Simulation summary

We ran PW91 on a (010)-oriented surface of germanium diselenide (GeSe2) in Fdd2 (d_slab = 10.1 Å) and found that its VBM depth below vacuum is 5.88 eV.
We ran GGA-PBEsol on the (0001) surface of FeCo2 in P-3m1 (6.2 Å film) and found that its work function Φ is 5.03 eV.
When a neutral Ge-on-Sn antisite (site 2 of 2) in SnGe2N4 in Pm (28-atom cell, from the pure elements) is calculated with MS2 (remark: doubtful: it includes the strain energy of another functional's geometry), the energy of formation is -0.92 eV.
We ran DFT-LDA on a neutral Pd vacancy in K2PdCl4 in P4/mmm (under +0.75% of biaxial strain in the (001) plane, 28-atom cell, from the pure elements) (remark: doubtful: it includes the strain energy of another functional's geometry) and found that its energy of formation is 3.71 eV.
When Fe on the Zn site (site 2 of 2) in CdMg2O5Zn2 in R3m (dopant: Fe, 25%) is calculated with r²SCAN, the a is 3.269 Å, the cell length c is 41.03 Å and the relative change in mean atomic volume is 0.055 %.
We ran GGA-PBE on a neutral Sn monovacancy in silver tin diselenide (AgSnSe2) in R-3m (28-atom simulation cell, with respect to the elemental phases) and found that its energy of formation is 1.49 eV.
We ran GGA-PBEsol on Li2CS2O in Cc and found that its density is 1.977 g/cm3, its mean nearest-neighbour distance is 1.674 Å, its a is 9.478 Å, its b-axis lattice constant is 5.929 Å, its cell length c is 6.849 Å and its conventional unit cell angle β is 112.3 °.
When carbon dioxide (CO2) in P3121 is calculated with MACE-MPA-0 (machine-learned potential), the volume per atom is 7.4 Å³ per atom. In the lab, CO2 (Pa-3) shows a volume of 14.82 Å³/atom (150 K, diffraction).
We ran PBE+D3 on a free-standing 2D crystal of tetradymite-type Sb2SeTe2 (2L) and found that its VBM depth below vacuum is 4.78 eV.
We ran PW91 on the (110) surface of Ge in Ia-3 (7.4 Å film, hydrogen-capped) and found that its electron affinity (EA) is 4.08 eV.
We ran DFT-LDA on the (010) surface of Mg4Se3Te in Cm (6.5 Å film) and found that its VBM depth below vacuum is 6.08 eV.
When a (010)-oriented surface of titanium orthosilicate (TiSiO4) in Cmmm (d_slab = 9.5 Å) is calculated with rigid-ion Morse (force field), the surface energy per unit area is 1.78 J/m².